Relaxed structures from a DFT study of Ce on Al's site in LaAlO3 (R-3c)

They can include metastable forms and reference structures, such as a clean host or a free molecule. Learned potentials proposed many of the starting structures, and made any amorphous part.

A periodic cell (Al15CeLa16O48, charge -1, net moment 2 μB), relaxed in HSE06:
80
Lattice="-5.3688 3.0997 8.7405 -5.3688 -3.0997 -8.7405 0 -6.1993 8.7405" pbc="T T T"
La -5.375 -3.103 -5.389
O -5.205 -4.592 -3.348
O -6.704 -2.37 -3.316
O -4.033 -2.19 -3.188
Al -5.369 -3.101 -2.199
O -6.71 -4.009 -1.215
La -5.38 -6.109 -1.122
O -4.03 -3.83 -1.079
La -7.971 -1.612 -1.11
La -2.805 -1.578 -1.122
O -5.516 -1.612 -1.039
O -6.716 -5.533 0.999
O -2.444 -2.998 0.952
O -4.939 -7.443 1.066
O -7.778 -3.134 1.077
La -5.351 -3.088 1.09
O -9.242 -1.067 1.109
O -4.057 -0.83 1.057
O -6.68 -0.629 1.197
O -4.001 -5.102 1.265
O -1.52 -0.5 1.462
Al -5.344 -6.134 2.206
Al -7.984 -1.6 2.224
Al -2.732 -1.557 2.231
O -6.701 -7.213 3.096
O -4.026 -2.533 3.141
O -9.364 -2.509 3.213
O -5.622 -4.694 3.348
La -8.06 -4.648 3.256
La -2.672 -4.641 3.284
O -1.338 -2.287 3.313
O -6.68 -2.234 3.35
O -8.26 -0.028 3.313
La -5.376 -0.004 3.281
O -4.009 -6.839 3.386
O -2.979 -0.096 3.477
Al -5.365 -3.101 4.359
O -7.747 -6.1 5.228
O -6.719 0.635 5.336
La -5.357 -6.198 5.436
O -2.467 -6.175 5.421
O -4.052 -3.969 5.367
O -9.395 -3.914 5.41
La -8.067 -1.56 5.439
O -5.113 -1.51 5.374
O -1.367 -3.692 5.521
La -2.671 -1.549 5.461
O -6.705 -3.662 5.579
O -4.029 1.007 5.621
Al -8 -4.642 6.486
Al -2.752 -4.598 6.499
Al -5.394 -0.069 6.518
O -9.205 -5.72 7.235
O -4.067 -5.566 7.522
O -6.742 -1.105 7.454
La -5.391 -3.111 7.632
O -2.972 -3.051 7.635
O -6.68 -5.366 7.661
O -1.523 -5.112 7.652
O -4.026 -0.661 7.723
O -5.807 1.236 7.661
O -8.301 -3.208 7.773
Al -5.372 -6.198 8.73
Al -8.055 -1.552 8.731
Al -2.689 -1.548 8.73
O -5.221 -4.587 9.759
La -2.762 -4.594 9.837
O -6.71 -2.372 9.8
La -5.361 -0.078 9.848
La -7.937 -4.619 9.85
O -4.029 -2.191 9.933
Al -5.367 -3.097 10.915
O -6.7 -4.01 11.91
O -4.03 -3.827 12.036
O -5.53 -1.606 12.068
Al -8.05 -4.65 13.106
Al -2.68 -4.65 13.099
Al -5.367 -0.002 13.105
La -5.358 -3.103 14.095
Ce -5.362 -3.097 17.453

A periodic cell (Al15CeLa16O48, charge +1), relaxed in DD-RSH-CAM:
80
Lattice="-5.3688 3.0997 8.7405 -5.3688 -3.0997 -8.7405 0 -6.1993 8.7405" pbc="T T T"
La -5.369 -3.094 -5.357
Al -2.685 -1.55 -4.369
O -5.234 -4.635 -3.281
O -6.765 -2.435 -3.275
O -4.092 -2.21 -3.262
Al -5.369 -3.1 -2.19
La -5.349 -6.053 -1.12
O -6.657 -3.974 -1.116
O -3.978 -3.778 -1.103
La -7.938 -1.64 -1.115
O -5.482 -1.563 -1.096
La -2.82 -1.6 -1.116
Al -2.685 -4.65 0.001
Al -5.37 0 0.001
Ce -0.001 0 0.001
O -6.769 -5.604 1.033
O -2.486 -3.047 1.022
O -6.835 -0.626 1.044
O -7.818 -3.164 1.142
La -5.369 -3.101 1.135
O -5.001 -7.584 1.187
O -4.074 -5.176 1.164
O -9.439 -1.163 1.198
O -4.199 -0.934 1.151
O -1.649 -0.522 1.222
Al -5.351 -6.145 2.223
Al -8.016 -1.593 2.224
Al -2.738 -1.56 2.225
O -6.646 -7.178 3.214
O -1.211 -2.168 3.226
O -8.263 0.027 3.236
La -8.052 -4.648 3.292
O -5.605 -4.643 3.293
La -2.682 -4.648 3.295
O -3.929 -2.539 3.273
O -6.587 -2.136 3.286
La -5.369 0.002 3.292
O -3.953 -6.758 3.382
O -9.249 -2.513 3.371
O -2.924 -0.052 3.396
Al -5.37 -3.1 4.371
Al -0.001 -3.1 4.371
Al -2.685 1.55 4.371
O -7.815 -6.148 5.347
La -5.372 -6.202 5.45
O -1.49 -3.687 5.371
La -8.057 -1.551 5.447
O -5.134 -1.556 5.449
O -6.787 0.558 5.36
O -2.476 -6.227 5.507
O -4.152 -4.064 5.456
O -9.528 -4.031 5.516
O -6.811 -3.66 5.469
La -2.687 -1.553 5.451
O -4.093 0.977 5.529
Al -8.001 -4.64 6.518
Al -2.723 -4.607 6.518
Al -5.388 -0.055 6.52
O -9.091 -5.678 7.52
O -1.3 -5.037 7.544
O -6.54 -5.265 7.592
La -5.37 -3.099 7.607
O -2.922 -3.036 7.6
O -6.665 -1.024 7.578
O -5.738 1.384 7.555
O -3.905 -5.574 7.697
O -8.254 -3.153 7.721
O -3.971 -0.595 7.709
Al -2.685 -1.55 8.741
O -5.257 -4.637 9.838
O -6.761 -2.422 9.846
La -7.919 -4.6 9.859
La -2.801 -4.559 9.856
O -4.082 -2.225 9.859
La -5.392 -0.148 9.862
Al -5.371 -3.1 10.933
O -6.647 -3.989 12.005
O -3.974 -3.765 12.017
O -5.504 -1.565 12.023
La -5.37 -3.105 14.098

A periodic cell (Al15CeLa16O48, net moment 1 μB), relaxed in DD-RSH-CAM with forces of up to 0.11 eV/Å left:
80
Lattice="-5.3688 3.0997 8.7405 -5.3688 -3.0997 -8.7405 0 -6.1993 8.7405" pbc="T T T"
La -5.37 -3.099 -5.403
Al -2.687 -1.554 -4.371
O -5.241 -4.636 -3.287
O -6.769 -2.436 -3.273
O -4.095 -2.213 -3.265
Al -5.37 -3.103 -2.194
La -5.351 -6.077 -1.105
O -6.652 -3.987 -1.117
O -3.972 -3.775 -1.11
La -7.956 -1.634 -1.1
O -5.491 -1.567 -1.096
La -2.802 -1.594 -1.104
Al -2.687 -4.654 0
Al -5.371 -0.004 -0.001
Ce -0.002 -0.003 0
O -6.777 -5.615 1.03
O -2.48 -3.048 1.011
O -6.847 -0.621 1.033
La -5.372 -3.105 1.126
O -4.951 -7.532 1.21
O -4.074 -5.143 1.175
O -7.797 -3.186 1.151
O -9.433 -1.237 1.239
O -4.236 -0.951 1.167
O -1.726 -0.501 1.248
Al -5.347 -6.138 2.228
Al -8.013 -1.607 2.232
Al -2.751 -1.563 2.231
O -6.648 -7.198 3.204
O -1.194 -2.167 3.209
O -8.274 0.031 3.229
La -8.061 -4.662 3.284
La -2.668 -4.655 3.289
O -5.624 -4.646 3.295
O -3.92 -2.562 3.276
O -6.574 -2.125 3.282
La -5.375 0.013 3.288
O -3.949 -6.735 3.407
O -9.222 -2.538 3.408
O -2.949 -0.07 3.429
Al -5.371 -3.104 4.37
Al -0.003 -3.103 4.37
Al -2.687 1.546 4.37
O -7.794 -6.138 5.31
O -1.52 -3.67 5.331
O -6.793 0.528 5.332
La -8.075 -1.552 5.449
O -5.119 -1.562 5.445
La -5.368 -6.22 5.45
O -2.469 -6.238 5.51
O -4.169 -4.082 5.458
O -9.549 -4.04 5.53
O -6.823 -3.644 5.464
La -2.679 -1.546 5.455
O -4.095 0.99 5.535
Al -7.992 -4.644 6.508
Al -2.729 -4.601 6.507
Al -5.396 -0.069 6.511
O -9.018 -5.707 7.49
O -1.309 -4.971 7.499
O -5.791 1.325 7.53
O -6.506 -5.256 7.572
La -5.371 -3.105 7.614
O -2.946 -3.022 7.588
O -6.669 -1.065 7.565
O -3.895 -5.586 7.706
O -8.262 -3.16 7.728
O -3.966 -0.593 7.71
Al -2.687 -1.554 8.74
La -7.942 -4.614 9.842
O -5.252 -4.641 9.836
La -2.786 -4.572 9.839
O -6.77 -2.433 9.849
La -5.393 -0.131 9.846
O -4.091 -2.22 9.856
Al -5.373 -3.104 10.933
O -6.648 -3.995 12.004
O -3.974 -3.772 12.012
O -5.501 -1.572 12.026
La -5.372 -3.107 14.143

A periodic cell (Al15CeLa16O48, charge -1, net moment 2 μB), relaxed in DD-RSH-CAM with forces of up to 0.10 eV/Å left:
80
Lattice="-5.3688 3.0997 8.7405 -5.3688 -3.0997 -8.7405 0 -6.1993 8.7405" pbc="T T T"
La -5.374 -3.082 -5.37
Al -2.685 -1.55 -4.37
O -4.166 -2.254 -3.374
O -5.37 -4.648 -3.266
O -6.83 -2.416 -3.171
Al -5.368 -3.1 -2.184
O -3.904 -3.794 -1.206
La -5.362 -6.103 -1.117
La -7.98 -1.599 -1.125
O -5.364 -1.554 -1.099
La -2.754 -1.598 -1.142
O -6.571 -3.935 -0.986
Al -2.685 -4.65 0.001
Al -5.37 0 0.001
Ce -0.001 0 0.001
O -6.929 -0.662 0.922
O -1.852 -0.696 0.949
O -4.156 -5.31 0.985
O -8.039 -3.124 1.102
La -5.387 -3.102 1.098
O -2.705 -3.129 1.11
O -6.867 -5.464 1.219
O -5.384 -7.565 1.268
O -4.339 -0.912 1.287
O -9.555 -1.079 1.498
Al -5.371 -6.115 2.245
Al -8.028 -1.592 2.242
Al -2.755 -1.564 2.206
O -6.531 -2.221 3.149
O -1.135 -2.191 3.103
O -3.871 -6.847 3.214
La -8.05 -4.659 3.288
O -5.362 -4.611 3.283
La -2.688 -4.632 3.264
O -8.044 0.013 3.282
La -5.387 -0.002 3.278
O -2.679 0.015 3.281
O -6.589 -7 3.45
O -3.861 -2.415 3.435
O -9.158 -2.502 3.535
Al -5.37 -3.1 4.371
Al -0.001 -3.1 4.371
Al -2.685 1.55 4.371
O -1.581 -3.698 5.208
O -6.879 -3.784 5.308
O -4.15 0.8 5.292
O -8.06 -6.215 5.461
La -5.354 -6.197 5.464
O -2.695 -6.213 5.46
La -8.051 -1.568 5.478
O -5.376 -1.589 5.459
La -2.689 -1.542 5.455
O -6.868 0.647 5.528
O -9.605 -4.008 5.639
O -4.208 -3.979 5.594
Al -7.985 -4.636 6.536
Al -2.711 -4.608 6.5
Al -5.368 -0.085 6.497
O -1.185 -5.122 7.245
O -6.401 -5.288 7.455
O -3.872 -0.735 7.523
O -5.355 1.366 7.473
O -8.034 -3.071 7.632
La -5.351 -3.098 7.644
O -2.7 -3.076 7.64
O -8.888 -5.503 7.793
O -3.81 -5.539 7.82
O -6.583 -0.89 7.757
Al -2.685 -1.55 8.741
O -4.168 -2.265 9.729
O -5.376 -4.645 9.841
La -7.985 -4.602 9.885
La -2.76 -4.6 9.867
O -6.835 -2.406 9.948
La -5.378 -0.098 9.859
Al -5.371 -3.1 10.926
O -3.909 -3.785 11.913
O -5.369 -1.552 12.008
O -6.573 -3.945 12.117
La -5.365 -3.117 14.112

A periodic cell (Al15CeLa16O48, charge -2, net moment 1 μB), relaxed in DD-RSH-CAM with forces of up to 0.11 eV/Å left:
80
Lattice="-5.3688 3.0997 8.7405 -5.3688 -3.0997 -8.7405 0 -6.1993 8.7405" pbc="T T T"
La -5.354 -3.1 -5.381
O -5.227 -4.568 -3.379
O -6.7 -2.331 -3.292
O -4.036 -2.177 -3.175
Al -5.368 -3.101 -2.196
O -6.712 -4.016 -1.225
La -5.376 -6.112 -1.134
O -4.035 -3.87 -1.102
La -7.974 -1.594 -1.127
La -2.773 -1.58 -1.132
O -5.497 -1.64 -1.003
O -2.475 -2.977 0.924
O -5.039 -7.364 0.97
O -7.864 -3.059 0.989
O -6.716 -5.407 1.075
La -5.362 -3.083 1.082
O -4.038 -0.776 1.073
O -9.199 -0.879 1.208
O -6.644 -0.627 1.224
O -3.988 -5.097 1.27
O -1.51 -0.502 1.499
Al -5.345 -6.126 2.199
Al -7.977 -1.593 2.231
Al -2.734 -1.552 2.235
O -6.709 -7.205 3.095
O -4.041 -2.524 3.129
O -9.382 -2.516 3.186
O -4.018 -6.958 3.298
La -8.044 -4.65 3.256
La -2.677 -4.634 3.27
O -6.693 -2.338 3.295
O -1.356 -2.341 3.3
La -5.377 0.004 3.285
O -5.544 -4.734 3.406
O -8.165 -0.087 3.421
O -2.954 -0.11 3.51
Al -5.368 -3.099 4.36
O -7.779 -6.089 5.21
O -2.563 -6.115 5.306
O -5.192 -1.464 5.315
La -5.36 -6.203 5.435
O -9.382 -3.862 5.424
O -4.04 -3.863 5.42
La -8.061 -1.57 5.447
O -6.716 0.757 5.425
O -1.353 -3.687 5.538
La -2.694 -1.549 5.468
O -6.694 -3.676 5.591
O -4.027 1.005 5.626
Al -8.002 -4.645 6.486
Al -2.759 -4.607 6.487
Al -5.394 -0.072 6.524
O -9.223 -5.696 7.223
O -6.751 -1.112 7.447
O -4.095 -5.571 7.494
O -1.55 -5.307 7.539
O -6.697 -5.423 7.645
La -5.372 -3.118 7.637
O -4.024 -0.788 7.644
O -2.878 -3.133 7.727
O -8.263 -3.224 7.799
O -5.713 1.156 7.761
Al -5.368 -6.198 8.729
Al -8.052 -1.551 8.73
Al -2.688 -1.548 8.729
Ce -5.364 3.094 8.724
O -5.24 -4.56 9.722
La -2.757 -4.601 9.838
O -6.702 -2.333 9.821
La -7.972 -4.621 9.856
O -4.027 -2.181 9.946
La -5.363 -0.088 9.861
Al -5.368 -3.101 10.914
O -6.699 -4.023 11.897
O -4.036 -3.868 12.012
O -5.512 -1.633 12.1
Al -8.05 -4.651 13.103
Al -2.683 -4.65 13.1
Al -5.367 0 13.103
La -5.373 -3.103 14.094

A periodic cell (Al15CeLa16O48, charge -3), relaxed in DD-RSH-CAM:
80
Lattice="-5.3688 3.0997 8.7405 -5.3688 -3.0997 -8.7405 0 -6.1993 8.7405" pbc="T T T"
La -5.372 -3.093 -5.574
O -5.241 -4.639 -3.314
O -6.747 -2.423 -3.321
O -4.078 -2.23 -3.297
Al -5.367 -3.102 -2.227
La -5.357 -6.15 -1.153
O -6.679 -3.957 -1.16
La -2.746 -1.559 -1.158
O -3.994 -3.792 -1.121
La -8.001 -1.595 -1.149
O -5.465 -1.554 -1.135
O -6.772 -5.551 1.012
O -2.52 -3.083 1.012
O -6.792 -0.636 1.024
O -7.838 -3.146 1.122
La -5.363 -3.1 1.071
O -4.171 -0.918 1.129
O -5.09 -7.653 1.169
O -4.07 -5.211 1.152
O -9.457 -1.057 1.18
O -1.543 -0.564 1.196
Al -5.365 -6.163 2.169
Al -8.023 -1.569 2.169
Al -2.712 -1.562 2.166
O -6.667 -7.116 3.235
O -3.928 -2.532 3.233
O -6.592 -2.134 3.249
O -3.965 -6.797 3.328
La -8.1 -4.684 3.311
La -2.632 -4.675 3.311
O -5.601 -4.645 3.254
O -9.272 -2.491 3.315
O -1.25 -2.213 3.252
O -8.208 0.017 3.252
O -2.878 -0.042 3.332
La -5.364 0.06 3.307
Al -5.369 -3.098 4.334
Al -2.681 -7.738 4.369
Al -10.724 -3.11 4.37
Al -2.696 1.541 4.37
O -7.876 -6.186 5.425
La -5.333 -6.215 5.447
O -4.137 -4.039 5.405
O -6.795 -3.68 5.42
O -1.429 -3.728 5.445
La -8.085 -1.576 5.437
O -5.153 -1.562 5.406
La -2.686 -1.514 5.444
O -6.78 0.621 5.425
O -2.618 -6.176 5.469
O -9.405 -3.94 5.473
O -4.064 0.816 5.483
Al -7.946 -4.622 6.554
Al -2.761 -4.573 6.553
Al -5.4 -0.105 6.554
O -6.372 -5.227 7.468
O -3.026 -2.909 7.481
O -6.724 -1.178 7.452
La -5.369 -3.098 7.64
O -3.924 -5.556 7.687
O -8.237 -3.137 7.709
O -3.986 -0.616 7.712
O -8.694 -5.557 7.869
O -1.592 -4.781 7.879
O -5.844 1.002 7.876
Al -5.352 -6.186 8.715
Al -8.055 -1.567 8.715
Al -2.701 -1.537 8.714
O -5.265 -4.641 9.841
O -6.756 -2.41 9.844
La -8.012 -4.622 9.865
La -2.733 -4.614 9.865
O -4.068 -2.23 9.866
La -5.367 -0.056 9.871
Al -5.372 -3.101 10.946
O -6.677 -3.977 11.993
O -3.975 -3.804 12.007
O -5.481 -1.544 12.008
La -5.359 -3.097 14.307
Ce -5.367 -3.107 16.997

A periodic cell (Al15CeLa16O48, charge -3), relaxed in DD-RSH-CAM:
80
Lattice="-5.3688 3.0997 8.7405 -5.3688 -3.0997 -8.7405 0 -6.1993 8.7405" pbc="T T T"
La -5.372 -3.088 -5.582
O -5.238 -4.63 -3.322
O -6.74 -2.414 -3.324
O -4.07 -2.219 -3.276
Al -5.369 -3.106 -2.228
O -6.695 -3.957 -1.175
La -5.366 -6.159 -1.148
O -4.003 -3.792 -1.11
La -7.972 -1.619 -1.125
O -5.476 -1.568 -1.118
La -2.766 -1.577 -1.147
O -6.767 -5.548 1.005
O -2.51 -3.078 1.004
O -6.781 -0.626 1.039
O -7.829 -3.14 1.114
La -5.361 -3.108 1.081
O -4.165 -0.92 1.12
O -5.07 -7.621 1.172
O -4.057 -5.198 1.173
O -9.434 -1.062 1.202
O -1.557 -0.552 1.24
Al -5.363 -6.156 2.177
Al -8.016 -1.57 2.181
Al -2.721 -1.558 2.178
O -6.68 -7.125 3.217
O -3.939 -2.539 3.223
O -3.977 -6.796 3.349
La -8.099 -4.679 3.31
La -2.646 -4.671 3.297
O -5.612 -4.647 3.265
O -9.28 -2.493 3.309
O -1.259 -2.21 3.259
O -6.599 -2.135 3.264
O -8.213 0.02 3.261
La -5.37 0.069 3.311
O -2.909 -0.043 3.359
Al -5.368 -3.095 4.339
Al -2.679 -7.734 4.37
Al -10.728 -3.099 4.366
Al -2.696 1.544 4.376
O -7.86 -6.172 5.402
La -5.336 -6.215 5.448
O -4.13 -4.04 5.4
O -6.785 -3.668 5.438
O -1.422 -3.725 5.439
La -8.091 -1.576 5.43
O -5.134 -1.552 5.399
La -2.678 -1.515 5.444
O -6.771 0.621 5.407
O -2.58 -6.17 5.461
O -9.393 -3.934 5.455
O -4.062 0.849 5.519
Al -2.762 -4.577 6.542
Al -5.408 -0.105 6.548
Al -7.939 -4.625 6.552
O -6.744 -1.2 7.424
O -6.363 -5.225 7.472
O -3.028 -2.915 7.485
La -5.37 -3.095 7.638
O -3.93 -5.579 7.662
O -8.255 -3.16 7.728
O -3.998 -0.62 7.725
O -8.669 -5.602 7.834
O -1.606 -4.806 7.855
O -5.879 0.971 7.873
Al -5.347 -6.185 8.717
Al -8.055 -1.574 8.713
Al -2.703 -1.539 8.714
La -8.018 -4.63 9.849
O -5.247 -4.636 9.836
O -6.746 -2.408 9.825
La -2.722 -4.615 9.853
O -4.06 -2.225 9.878
La -5.359 -0.049 9.873
Al -5.375 -3.098 10.932
O -6.692 -3.968 11.97
O -3.994 -3.792 12.031
O -5.5 -1.543 12.005
La -5.347 -3.062 14.24
Ce -5.357 -3.13 17.026

A periodic cell (Al15CeLa16O48, charge -1), relaxed in DD-RSH-CAM with forces of up to 0.11 eV/Å left:
80
Lattice="-5.3688 3.0997 8.7405 -5.3688 -3.0997 -8.7405 0 -6.1993 8.7405" pbc="T T T"
La -5.357 -3.088 -5.459
Al -5.368 -6.187 -4.37
O -5.212 -4.593 -3.359
O -6.711 -2.375 -3.319
O -4.042 -2.177 -3.207
Al -5.359 -3.113 -2.216
O -6.725 -4.005 -1.227
La -5.397 -6.138 -1.116
O -4.017 -3.834 -1.103
La -7.925 -1.708 -1.107
La -2.781 -1.565 -1.148
O -5.498 -1.632 -1.037
O -5.031 -7.519 1.039
O -6.732 -5.494 1.029
O -7.835 -3.097 1.047
O -2.477 -3.016 0.96
La -5.345 -3.096 1.093
O -4.05 -0.821 1.05
O -6.713 -0.62 1.142
O -4.021 -5.145 1.229
O -9.351 -0.961 1.16
O -1.44 -0.516 1.394
Al -5.352 -6.151 2.183
Al -8.014 -1.571 2.2
Al -2.71 -1.538 2.199
O -6.696 -7.192 3.116
O -4.013 -2.515 3.133
O -9.35 -2.502 3.23
O -4.012 -6.865 3.332
La -8.063 -4.656 3.272
O -5.594 -4.686 3.331
La -2.678 -4.647 3.269
O -1.336 -2.263 3.316
O -6.664 -2.222 3.292
O -8.21 -0.026 3.329
La -5.388 0.049 3.311
O -2.964 -0.059 3.433
Al -5.369 -3.078 4.342
Al -8.064 -7.733 4.382
O -7.75 -6.091 5.252
O -5.138 -1.475 5.341
La -5.352 -6.195 5.424
O -2.523 -6.13 5.372
O -9.377 -3.915 5.436
O -4.062 -3.928 5.368
La -8.067 -1.562 5.434
O -6.741 0.687 5.423
O -1.37 -3.715 5.54
O -6.714 -3.642 5.542
La -2.689 -1.55 5.453
O -4.033 0.995 5.643
Al -7.948 -4.64 6.514
Al -2.798 -4.604 6.504
Al -5.393 -0.069 6.543
O -8.921 -5.82 7.439
O -6.752 -1.145 7.435
O -4.113 -5.588 7.467
O -6.569 -5.284 7.63
La -5.376 -3.107 7.644
O -2.951 -3.08 7.643
O -1.723 -5.265 7.742
O -4.013 -0.731 7.691
O -8.284 -3.23 7.779
O -5.756 1.087 7.861
Al -5.36 -6.189 8.713
Al -8.054 -1.568 8.716
Al -2.7 -1.569 8.73
La -7.95 -4.64 9.819
O -5.21 -4.599 9.792
O -6.72 -2.382 9.806
La -2.75 -4.614 9.864
O -4.036 -2.195 9.94
La -5.363 -0.068 9.88
Al -5.374 -3.092 10.941
O -6.713 -4.005 11.907
O -4.031 -3.791 12.069
O -5.553 -1.575 12.063
Al -8.041 -4.63 13.103
La -5.353 -2.962 14.226
Ce -5.359 -3.063 17.215

A periodic cell (Al15CeLa16O48, charge -1, net moment 2 μB), relaxed in DD-RSH-CAM with forces of up to 0.10 eV/Å left:
80
Lattice="-5.3688 3.0997 8.7405 -5.3688 -3.0997 -8.7405 0 -6.1993 8.7405" pbc="T T T"
La -5.37 -3.105 -5.384
O -5.208 -4.584 -3.358
O -6.703 -2.363 -3.309
O -4.034 -2.184 -3.181
Al -5.368 -3.102 -2.198
O -6.709 -4.014 -1.221
La -5.381 -6.113 -1.126
O -4.031 -3.837 -1.085
La -7.972 -1.61 -1.116
La -2.796 -1.578 -1.122
O -5.515 -1.62 -1.029
O -2.452 -2.994 0.945
O -4.966 -7.413 1.04
O -6.719 -5.496 1.022
O -7.799 -3.113 1.049
La -5.353 -3.088 1.088
O -9.234 -1.022 1.146
O -4.056 -0.82 1.059
O -6.671 -0.624 1.203
O -3.995 -5.098 1.266
O -1.522 -0.505 1.473
Al -5.342 -6.132 2.203
Al -7.984 -1.6 2.226
Al -2.732 -1.554 2.234
O -6.702 -7.211 3.099
O -4.03 -2.527 3.139
O -9.366 -2.52 3.209
La -8.054 -4.651 3.256
La -2.675 -4.636 3.281
O -6.682 -2.265 3.328
O -1.34 -2.301 3.312
O -8.233 -0.048 3.348
La -5.377 -0.004 3.283
O -4.009 -6.874 3.361
O -5.595 -4.706 3.363
O -2.974 -0.098 3.487
Al -5.366 -3.1 4.358
Al -8.05 1.548 4.364
O -7.752 -6.1 5.223
La -5.356 -6.198 5.434
O -2.492 -6.156 5.384
O -9.393 -3.904 5.413
O -4.05 -3.938 5.384
La -8.063 -1.565 5.44
O -5.14 -1.498 5.359
O -6.718 0.671 5.359
O -1.365 -3.685 5.525
La -2.683 -1.55 5.462
O -6.704 -3.67 5.578
O -4.029 1.008 5.619
Al -8.002 -4.646 6.485
Al -2.754 -4.598 6.496
Al -5.396 -0.069 6.52
O -9.203 -5.711 7.233
O -4.079 -5.572 7.511
O -6.744 -1.107 7.455
O -1.539 -5.164 7.621
La -5.388 -3.115 7.632
O -6.682 -5.375 7.658
O -2.951 -3.072 7.663
O -4.023 -0.694 7.7
O -5.781 1.212 7.684
O -8.289 -3.21 7.779
Al -5.372 -6.196 8.729
Al -8.054 -1.551 8.731
Al -2.689 -1.547 8.73
O -5.221 -4.578 9.749
La -2.758 -4.592 9.836
O -6.708 -2.364 9.806
La -7.944 -4.616 9.851
O -4.032 -2.182 9.938
La -5.359 -0.079 9.852
Al -5.367 -3.097 10.914
O -6.698 -4.015 11.905
O -4.032 -3.834 12.03
O -5.53 -1.617 12.079
Al -2.679 -4.651 13.098
Al -5.366 -0.003 13.106
La -5.358 -3.104 14.086
Ce -5.363 -3.096 17.46

A periodic cell (Al15CeLa16O48, charge -3, net moment 2 μB), relaxed in DD-RSH-CAM:
80
Lattice="-5.3688 3.0997 8.7405 -5.3688 -3.0997 -8.7405 0 -6.1993 8.7405" pbc="T T T"
La -5.373 -3.101 -5.567
Al -2.684 -1.548 -4.367
O -5.254 -4.654 -3.291
O -6.768 -2.434 -3.3
O -4.099 -2.243 -3.329
Al -5.368 -3.097 -2.229
O -5.443 -1.538 -1.155
La -5.357 -6.101 -1.126
O -6.656 -3.947 -1.124
O -3.975 -3.777 -1.137
La -8.002 -1.581 -1.144
La -2.762 -1.563 -1.131
O -6.796 -5.566 1.025
O -2.538 -3.1 1.031
O -6.815 -0.647 0.992
O -4.099 -5.22 1.111
O -7.855 -3.163 1.144
La -5.379 -3.096 1.077
O -4.201 -0.935 1.149
O -5.088 -7.652 1.227
O -9.472 -1.093 1.231
O -1.594 -0.596 1.164
Al -5.36 -6.156 2.183
Al -8.023 -1.578 2.183
Al -2.717 -1.569 2.176
O -5.581 -4.628 3.238
O -1.219 -2.212 3.23
O -6.566 -2.126 3.233
O -8.196 0.029 3.236
O -6.641 -7.104 3.267
O -3.928 -6.767 3.332
La -8.089 -4.681 3.294
La -2.621 -4.672 3.32
O -3.903 -2.518 3.276
La -5.359 0.046 3.294
O -2.847 -0.031 3.316
O -9.236 -2.492 3.372
Al -5.367 -3.102 4.338
Al -10.718 -3.113 4.376
Al -2.688 1.541 4.363
O -7.893 -6.193 5.419
La -5.337 -6.227 5.44
O -4.157 -4.062 5.421
O -6.82 -3.687 5.386
O -1.455 -3.734 5.406
La -8.083 -1.571 5.45
O -5.171 -1.584 5.429
La -2.687 -1.51 5.439
O -6.797 0.597 5.418
O -4.096 0.805 5.428
O -2.615 -6.197 5.508
O -9.444 -3.985 5.5
Al -7.947 -4.623 6.541
Al -5.402 -0.111 6.542
Al -2.758 -4.563 6.555
O -6.349 -5.225 7.442
O -3.03 -2.881 7.455
O -6.702 -1.169 7.496
La -5.367 -3.101 7.635
O -3.897 -5.538 7.736
O -8.226 -3.117 7.681
O -3.969 -0.587 7.697
O -5.844 1.03 7.815
O -8.67 -5.529 7.872
O -1.571 -4.715 7.86
Al -5.356 -6.185 8.712
Al -8.057 -1.572 8.719
Al -2.712 -1.533 8.714
O -5.286 -4.652 9.849
O -4.097 -2.235 9.825
La -5.383 -0.048 9.84
La -8.01 -4.624 9.872
La -2.733 -4.626 9.852
O -6.781 -2.424 9.869
Al -5.366 -3.102 10.931
O -6.64 -3.976 12.034
O -3.948 -3.795 11.977
O -5.446 -1.549 12.005
La -5.372 -3.131 14.223
Ce -5.36 -3.081 17.044

A periodic cell (Al15CeLa16O48, charge -2, net moment 3 μB), relaxed in DD-RSH-CAM:
80
Lattice="-5.3688 3.0997 8.7405 -5.3688 -3.0997 -8.7405 0 -6.1993 8.7405" pbc="T T T"
La -5.371 -3.093 -5.552
O -5.227 -4.642 -3.305
O -6.756 -2.431 -3.311
O -4.077 -2.215 -3.277
Al -5.368 -3.102 -2.227
O -6.672 -3.966 -1.155
La -5.366 -6.107 -1.132
O -3.995 -3.783 -1.111
La -7.966 -1.613 -1.123
O -5.482 -1.563 -1.122
La -2.78 -1.588 -1.133
O -6.772 -5.567 1.004
O -2.501 -3.077 1.004
O -6.796 -0.625 1.027
O -7.818 -3.147 1.12
La -5.361 -3.103 1.09
O -4.172 -0.93 1.121
O -5.052 -7.632 1.197
O -4.071 -5.195 1.159
O -9.447 -1.092 1.2
O -1.568 -0.55 1.237
Al -5.359 -6.16 2.185
Al -8.023 -1.577 2.184
Al -2.72 -1.56 2.185
O -6.668 -7.138 3.219
O -3.933 -2.544 3.227
O -8.228 0.02 3.249
La -8.084 -4.677 3.292
La -2.647 -4.667 3.294
O -5.615 -4.645 3.259
O -9.263 -2.514 3.331
O -1.246 -2.206 3.253
O -6.591 -2.13 3.257
La -5.373 0.043 3.288
O -3.958 -6.772 3.36
O -2.92 -0.046 3.362
Al -5.368 -3.098 4.34
Al -2.683 -7.741 4.369
Al -10.728 -3.107 4.371
Al -2.692 1.543 4.372
O -7.847 -6.172 5.391
La -5.342 -6.217 5.446
O -4.139 -4.057 5.4
O -6.799 -3.661 5.428
O -1.439 -3.716 5.427
La -8.083 -1.565 5.433
O -5.129 -1.556 5.404
La -2.678 -1.524 5.44
O -6.777 0.601 5.392
O -2.548 -6.182 5.485
O -9.437 -3.991 5.483
O -4.086 0.888 5.514
Al -7.943 -4.624 6.537
Al -2.76 -4.571 6.541
Al -5.402 -0.106 6.537
O -6.376 -5.22 7.483
O -3.036 -2.909 7.483
O -6.722 -1.178 7.454
La -5.37 -3.096 7.632
O -3.916 -5.576 7.677
O -8.26 -3.144 7.712
O -3.98 -0.596 7.716
O -8.713 -5.593 7.796
O -1.57 -4.766 7.833
O -5.858 1.033 7.811
Al -5.348 -6.183 8.716
Al -8.053 -1.573 8.716
Al -2.706 -1.538 8.716
La -8.004 -4.631 9.837
O -5.246 -4.642 9.841
La -2.735 -4.611 9.849
O -6.758 -2.421 9.836
O -4.071 -2.218 9.869
La -5.372 -0.055 9.851
Al -5.371 -3.1 10.929
O -6.662 -3.98 12.001
O -3.982 -3.782 12.025
O -5.498 -1.562 12.024
La -5.364 -3.098 14.19
Ce -5.371 -3.101 17.092
